Calculated properties

vdW-DF-cx gives hexagonal MnCoGe [P6_3/mmc] a magnetic moment of 0.93 μB/atom. Measurements on it find a saturation moment per atom of 0.92 μB (Ni2In type).
r2SCAN+D3(BJ) gives rutile germanium(IV) oxide [P4_2/mnm] (ε_[110] = -1%, uniaxial) (remark: without LO-TO splitting) a top zone-centre optical mode of 876 cm^-1. Experimentally, unstrained GeO2 (rutile-type, P42/mnm) has a highest zone-centre phonon of 873 cm⁻¹ (300 K, micro-Raman spectroscopy).
MACE-MPA-0 (machine-learned potential) gives Ti2NbSb [P4/mmm] a compression modulus of 137 GPa.
PBEsol predicts that LiCd2InSe4 [I-42m] (remark: doubtful) has an average ε_∞ of 6.785 and a directionally averaged long-wavelength refractive index of 2.605.